First-principles data

Formula	Symmetry	Theory	Result	experimental value
cubic thallium chloroplatinate	#225	WC	atomic volume 24.3 A^3/atom	volume = 25.79 Å³/atom (diffraction)
Ca<sub>4</sub>TeO<sub>3</sub>	Pm-3m, #221	MS1	calculated band gap 2.77 eV	-